First-principles data

Q: What does PBE+D3 give for 9R-BaRuO3 in R-3m?
A: The net magnetic moment μ is 0.01 Bohr magnetons per atom.
As measured, BaRuO3 (3C cubic perovskite, Pm-3m) has a saturation moment per atom of 0.16 μB.